Compound & Symmetry & Case & Method & Remark & Result & observed \\
\hline
Cu$_6$AlGe & Pmm2 & biaxially strained by -2% in the (100) plane & PBEsol & - & d$_{max}$ from Cu to its first coordination shell 2.590 Å; ε$_⊥$ (normal to the (100) plane) 1.494 % & - \\
rock-salt YN & - & -4.5% strain applied along the [110] axis & LDA & - & energy relative to the unstrained structure 30.19 meV/atom; applied uniaxial stress (σ > 0 for tension) -15.55 GPa & - \\
ZrSiC2 & Cm & - & SevenNet-0 (machine-learned potential) & without LO-TO splitting & maximum zone-center phonon frequency (no LO-TO splitting) 752 cm⁻¹ & - \\
AgH4GaO4 & P2/m & - & PBE+D3 & - & V/N 9.4 Å³/atom & - \\
ordered Hf$_{0.5}$Zr$_{0.5}$O$_2$ & P$\bar{4}$m2 & (001) plane strained biaxially by +1.5%, remaining dimensions unchanged & PET-OMat-S (machine-learned potential) & - & minimum optical phonon frequency ω$_{min}$ at the Γ point (imaginary modes negative) 25.64 cm⁻¹ & - \\
ZrSnGe$_4$Si$_2$O$_{16}$ & Cm & - & r2SCAN & - & m$_e$* 0.35 m₀ & - \\
ScGaO3 & P63/mmc & - & PET-OMat-S (machine-learned potential) & - & V/N 11.4 Å³/atom & - \\
MgZrO3 & P4mm & - & vdW-DF & doubtful & orientationally averaged effective hole mass (harmonic average) 1.681 m₀ & - \\
TiCuW$_2$ & R3m & - & PET-OMat-S (machine-learned potential) & - & V/N 15.6 Å³/atom & - \\
MgSnCd$_2$O$_4$ & C2/m & at 12 gigapascals & SevenNet-l3i5 (machine-learned potential) & - & V/N 12.2 Å³/atom & - \\
Ga2SeS & - & sheet & PBE+D4 & doubtful & CBM depth below vacuum 3.82 eV & - \\
Ti$_2$IrCo$_2$Al & Amm2 & biaxially strained by -0.75% in the (100) plane & PET-OMat-S (machine-learned potential) & - & V/N 13.5 Å³/atom & - \\
RbO$_4$Cl & F$\bar{4}$3m & biaxially strained by -1.2% in the (001) plane & mBJ & doubtful & orientationally averaged effective hole mass (harmonic average) 5.115 m₀ & - \\
LaYAl2O6 & Imm2 & +1.8% shear strain between [001] and [100] & PBEsol & doubtful & orientationally averaged effective hole mass (harmonic average) 1.615 m₀ & - \\
zinc-blende CdTe & - & uniaxial strain ∥ [111]: -4.5%, transverse dimensions constant & LDA & without LO-TO splitting & maximum zone-center phonon frequency (no LO-TO splitting) 168 cm⁻¹ & unstrained CdTe (F-43m): highest zone-centre phonon = 141 cm⁻¹ (Raman scattering) \\
HfGe & P$\bar{3}$m1 & - & SCAN & - & near-Fermi-level density of states (DOS, window half-width ≈ 0.2 eV) 0.570 states/eV per atom; average Fermi velocity 4.525 10⁵ m/s & - \\